Computed values

With PBEsol, we obtain for Ta3Al5 (space group Fmm2) a shear modulus (VRH average) of 60.86 GPa, a modulus of elasticity (Hill average) of 159.0 GPa, a ν (Hill average) of 0.306, a longitudinal sound speed in the polycrystalline material of 5.051 km/s, a shear sound speed (polycrystalline) of 2.669 km/s and a Debye temperature from elastic constants of 349.1 K.
Calculations on Si5Ge (space group I-4m2) with WC (remark: doubtful: it includes the strain energy of another functional's geometry) yield a formation enthalpy of 0.01 eV/atom.
With LDA, we obtain for Cd2SnS2Se (space group P3m1) a lowest Γ-point phonon frequency excluding acoustic modes (imaginary reported as negative) of 72.14 cm^-1.
With PBEsol+D3(BJ), we obtain for RbLi2Bi (space group R-3m) a lowest Γ-point phonon frequency excluding acoustic modes (imaginary reported as negative) of 51.89 cm^-1.
Calculations on HfV3C2N2 (space group P3m1) with MACE-MPA-0 (machine-learned potential) yield a mean atomic volume of 10.0 Å³/atom.
Experiment gives Mg2SiO4 (Pnma) a volume of 10.34 Å³/atom (diffraction). With MACE-MPA-0+D3(BJ) (machine-learned potential), we obtain for Mg2SiO4 (space group Cmc21) a mean atomic volume of 8.8 Å³/atom.
Calculations on AlVO4 (space group F-43m) (+2% biaxial strain in the (001) plane, other dimensions held) with HSE06 yield a theoretical VBM–CBM gap of 4.90 eV.
Calculations on Rb2CaThO4 (space group P2/m) with r²SCAN yield a formation enthalpy of -2.85 eV/atom.
With optB88-vdW, we obtain for SrPd4Ag (space group F-43m) a density of electronic states g(E) within roughly 0.2 eV on either side of the Fermi level of 0.652 states/eV per atom.
Calculations on TiIrCoAl (space group F-43m) (at the lattice parameters of HfIrCoAl) with HSE06 yield a magnetic moment per atom of 0.25 μ_B/atom.
Calculations on LiIrTe2 (space group P-3m1) (applied [11-20]–[1-100] shear of +2.25%) with PET-OMAD-S (machine-learned potential) (remark: without LO-TO splitting) yield a highest Γ-point phonon frequency of 331 cm^-1.
With r2SCAN+D4, we obtain for Ba2SeH2 (space group P-3m1) (at a pressure of 2 GPa) (remark: without LO-TO splitting) a highest Γ-point phonon frequency of 802 cm^-1.
With HSE06, we obtain for MnGa (space group Cmcm) a theoretical VBM–CBM gap of 0.00 eV.
Calculations on Pb3Bi2Te6 (space group R-3m) with GFN1-xTB (tight binding) yield an elastic modulus C44 of 35.65 GPa and a ν (Hill average) of 0.367.
Calculations on BaAu2As2 (space group P21/m) with r²SCAN yield a density of electronic states g(E) within roughly 0.2 eV on either side of the Fermi level of 0.385 states/eV per atom, a shear modulus (VRH average) of 25.19 GPa, a modulus of elasticity (Hill average) of 68.07 GPa, a ν (Hill average) of 0.351, a longitudinal sound speed in the polycrystalline material of 3.358 km/s and a shear sound speed (polycrystalline) of 1.607 km/s.
With PET-OMat-S (machine-learned potential), we obtain for YPt2NiB (space group P4/mmm) (remark: doubtful: the cell is unstable against strain in DFT) an elastic modulus C11 of 275.1 GPa, an elastic modulus C12 of 122.2 GPa, an elastic modulus C13 of 116.7 GPa, an elastic modulus C33 of 245.1 GPa and an elastic modulus C44 of 4.63 GPa.
With HSE06, we obtain for InNbO4 (indium orthoniobate) (space group Pnc2) (biaxial ε∥ = +2.4%, (001) plane) a theoretical direct band gap of 4.659 eV.
With r2SCAN+rVV10, we obtain for W6PtAg (space group Pm-3) a formation enthalpy of 0.30 eV/atom.
With r²SCAN, we obtain for TlHfS2Cl (space group P21/m) (-1.5% uniaxial strain along [010]) (remark: without LO-TO splitting) a highest Γ-point phonon frequency of 338 cm^-1.
Calculations on ordered Mg0.75Zn0.25O (space group P4/nmm) (biaxial ε∥ = -1.5%, (001) plane) with vdW-DF-cx yield a mean atomic volume of 9.5 Å³/atom.
Calculations on Pb2Fe2OS2F2 (space group I4/mmm) with LDA yield a magnetic moment per atom of 0.80 μ_B/atom.
Calculations on MgZn2Se2Te (space group Cmc21) with r²SCAN yield an a of 4.180 Å, a b of 21.66 Å, a cell length c of 6.857 Å, a crystallographic density Dx of 4.715 g cm⁻³ and an average nearest-neighbour interatomic distance of 2.512 Å.
With HSE06, we obtain for Ga2Al4N3As3 (space group Cm) a mean atomic volume of 16.0 Å³/atom.
With PBEsol, we obtain for Cs4Au2SbAs (space group Amm2) (remark: without LO-TO splitting) a highest Γ-point phonon frequency of 207 cm^-1.